{"compound": "AlPd5", "space_group": "#59", "method": "DFT-r2SCAN", "elastic Debye temperature θ_D [K]": 272.6}
{"compound": "ordered CoSi0.5Ge0.5", "space_group": "#4", "system": "keeping the Ru2SiGe lattice", "method": "DFT-r2SCAN", "elastic Debye temperature θ_D [K]": 347.7}
{"compound": "Mg4La4BiSb3O2", "space_group": "Amm2", "method": "DFT-PBEsol", "elastic Debye temperature θ_D [K]": 289.9}
{"compound": "In4NAs3", "space_group": "P3m1", "method": "DFT-r2SCAN", "elastic Debye temperature θ_D [K]": 239.9}
{"compound": "AgCu2Pd", "space_group": "#123", "method": "DFT-PBEsol", "elastic Debye temperature θ_D [K]": 308.7}
{"compound": "D022 Al3Ti", "space_group": "#139", "method": "DFT (LDA)", "elastic Debye temperature θ_D [K]": 695.6, "measured": "Debye temperature = 681 K (single crystal, 295 K, from elastic constants, ultrasonic velocities)"}
{"compound": "ordered SrCd0.5Zn0.5OS", "space_group": "#156", "method": "rVV10", "elastic Debye temperature θ_D [K]": 300.5}
{"compound": "MgCs2GeS4", "space_group": "#121", "method": "BLYP+D3", "elastic Debye temperature θ_D [K]": 167.4}
{"compound": "PdAg", "space_group": "Pmmn", "method": "rev-vdW-DF2", "elastic Debye temperature θ_D [K]": 274.3}
{"compound": "Bi2LaLi2Ag", "space_group": "#164", "method": "DFT-r2SCAN", "elastic Debye temperature θ_D [K]": 158.4}
{"compound": "Mg2ScTaO6", "space_group": "R3", "method": "DFT-r2SCAN", "elastic Debye temperature θ_D [K]": 615.7}
{"compound": "VS", "space_group": "#109", "system": "keeping the NbS lattice", "method": "DFT-r2SCAN", "elastic Debye temperature θ_D [K]": 495.0}
{"compound": "PbSiGe2", "space_group": "Pmm2", "system": "on the lattice of SnSiGe2", "method": "DFT-PBEsol", "elastic Debye temperature θ_D [K]": 251.0}
{"compound": "Zr2BC", "space_group": "#63", "method": "DFT-r2SCAN", "elastic Debye temperature θ_D [K]": 659.1}
{"compound": "Ni5Ti", "space_group": "#194", "method": "PET-OMat-S (machine-learned potential)", "elastic Debye temperature θ_D [K]": 434.2}
{"compound": "PbTe", "space_group": "#63", "method": "DFT-r2SCAN", "elastic Debye temperature θ_D [K]": 167.5, "measured": "PbTe (cubic, Fm-3m): Debye temperature = 125 K (single crystal)"}
{"compound": "Sn2LuLa2", "space_group": "#71", "method": "DFT-HSE06", "elastic Debye temperature θ_D [K]": 242.6}
{"compound": "Hf2AuAl", "space_group": "I4/mmm", "method": "DFT-r2SCAN", "elastic Debye temperature θ_D [K]": 231.4}
{"compound": "PbPt10Si", "space_group": "#47", "method": "DFT-r2SCAN", "elastic Debye temperature θ_D [K]": 196.9}
{"compound": "GaTa2C", "space_group": "#166", "method": "DFT-r2SCAN", "elastic Debye temperature θ_D [K]": 302.7}
{"compound": "FeHfScGe2", "space_group": "#12", "method": "DFT-r2SCAN", "elastic Debye temperature θ_D [K]": 401.8}
{"compound": "GaNaS2", "space_group": "#122", "method": "DFT-PBEsol", "elastic Debye temperature θ_D [K]": 232.7}
{"compound": "ScLuNa2Te4", "space_group": "#10", "method": "DFT-r2SCAN", "elastic Debye temperature θ_D [K]": 216.5, "harmonic average of the effective mass of holes over crystal directions [m_e]": 0.316}
{"compound": "LiRbGeF6", "space_group": "#149", "method": "DFT-PBEsol", "elastic Debye temperature θ_D [K]": 274.2}